{"formula": "C5H3Cl2HgI2N", "sg": "C2/c, no. 15", "xc": "r²SCAN+D3(BJ)", "computed lowest direct bandgap [eV]": 2.817}
{"formula": "CaCl2I2Rb2", "sg": "I4/mmm, no. 139", "xc": "DFT (PBEsol)", "computed lowest direct bandgap [eV]": 4.102}
{"formula": "Mg2Pb2SbPAs2", "sg": "P1", "xc": "DFT (r2SCAN)", "remark": "doubtful: the gap is so narrow that the bands may be crossed or inverted", "computed lowest direct bandgap [eV]": 0.123}
{"formula": "AuOSY", "sg": "Cmme, no. 67", "xc": "hybrid DFT (HSE06)", "computed lowest direct bandgap [eV]": 1.180}
{"formula": "IrKSe2", "sg": "P-3m1, no. 164", "case": "fixed KIrS2 cell", "xc": "hybrid DFT (HSE06)", "computed lowest direct bandgap [eV]": 2.256, "Voigt–Reuss–Hill shear modulus [GPa]": 45.78, "Hill-averaged Young's modulus [GPa]": 121.2, "C11 [GPa]": 186.1, "C12 [GPa]": 102.2, "C13 [GPa]": 79.67}
{"formula": "greenockite (cadmium sulfide)", "case": "(10-10)-plane biaxial strain: +2%", "xc": "HSE06@PBE", "computed lowest direct bandgap [eV]": 1.963, "experimental value": "unstrained CdS (P63mc): band gap 2.42 eV"}
{"formula": "AlCa2NbO6", "sg": "Fm-3m, no. 225", "xc": "DFT (PBEsol)", "computed lowest direct bandgap [eV]": 3.010}
{"formula": "GeSi", "sg": "P-6m2, no. 187", "case": "(10-10) plane strained biaxially by +1.5%, remaining dimensions unchanged", "xc": "evGW0@r²SCAN", "computed lowest direct bandgap [eV]": 1.343}
{"formula": "C6H9N3S2", "sg": "P2_1, no. 4", "case": "(001)-plane biaxial strain: -1.2%", "xc": "HSE12", "computed lowest direct bandgap [eV]": 3.160, "hole conductivity effective mass (directional harmonic mean) [m₀]": 2.543}
{"formula": "BrCsO3U", "sg": "P2_1/m, no. 11", "case": "under uniaxial strain of +1% in the [010] direction", "xc": "DD-r²SCANH", "computed lowest direct bandgap [eV]": 4.954}
{"formula": "CdCl6RbSb", "sg": "P312, no. 149", "case": "(0001)-plane biaxial strain: +1.2%", "xc": "hybrid DFT (HSE06)", "computed lowest direct bandgap [eV]": 4.363, "strain energy [meV atom⁻¹]": 0.861, "⟨σ∥⟩ (tension positive) [GPa]": 0.370}
{"formula": "dicalcium aluminate", "sg": "Immm, no. 71", "xc": "hybrid DFT (HSE06)", "computed lowest direct bandgap [eV]": 3.793}
{"formula": "C5H4Br2OS2", "sg": "C2/c", "case": "at 3 GPa", "xc": "r²SCAN+D3(BJ)", "computed lowest direct bandgap [eV]": 2.398}
{"formula": "C6H14N4O6", "sg": "P21/c", "xc": "DFT (LDA)", "computed lowest direct bandgap [eV]": 2.987}
{"formula": "CdCsInP2", "sg": "C2/m, no. 12", "xc": "TASK", "computed lowest direct bandgap [eV]": 1.690}
{"formula": "magnesium metagermanate", "sg": "P2_1/m, no. 11", "case": "uniaxial strain ∥ [010]: +3%, transverse dimensions constant", "xc": "DFT (r2SCAN)", "computed lowest direct bandgap [eV]": 3.843, "experimental value": "unstrained MgGeO3 (Pbca): optical gap 5.68 eV (polycrystal, 295 K, diffuse reflectance)"}
{"formula": "C18H12Br4", "sg": "P-1", "case": "at 4 GPa", "xc": "DSH", "remark": "doubtful: the k-mesh, or the interpolation on it, may be too coarse", "computed lowest direct bandgap [eV]": 2.119}
{"formula": "rocksalt zinc oxide", "sg": "Fm-3m, no. 225", "case": "under uniaxial strain of +0.75% in the [001] direction", "xc": "sX-LDA", "computed lowest direct bandgap [eV]": 3.753, "experimental value": "unstrained ZnO (adamantine, P63mc): band gap 3.3 eV (300 K)"}
{"formula": "Pb3Se9SrTa2", "sg": "P-3m1, no. 164", "xc": "evGW@r²SCAN", "computed lowest direct bandgap [eV]": 0.857}
{"formula": "C3H9BrSn", "sg": "P2_1/m, no. 11", "xc": "HSE06+D3", "computed lowest direct bandgap [eV]": 5.724}
{"formula": "MoNb2O8", "sg": "Cmm2, no. 35", "case": "(001) plane strained biaxially by +3%, remaining dimensions unchanged", "xc": "DFT (PBEsol)", "computed lowest direct bandgap [eV]": 1.522}
{"formula": "Ge2Se8SiSn", "sg": "P-4, no. 81", "case": "(100)-plane biaxial strain: -0.5%", "xc": "HSE12", "computed lowest direct bandgap [eV]": 3.020}
{"formula": "CH4N2Se", "sg": "P-42_1m, no. 113", "case": "(001)-plane biaxial strain: +3%", "xc": "HSE06+D3", "computed lowest direct bandgap [eV]": 4.771}
{"formula": "O9P2Ti2", "sg": "P2_1/c, no. 14", "xc": "AM05", "computed lowest direct bandgap [eV]": 3.086}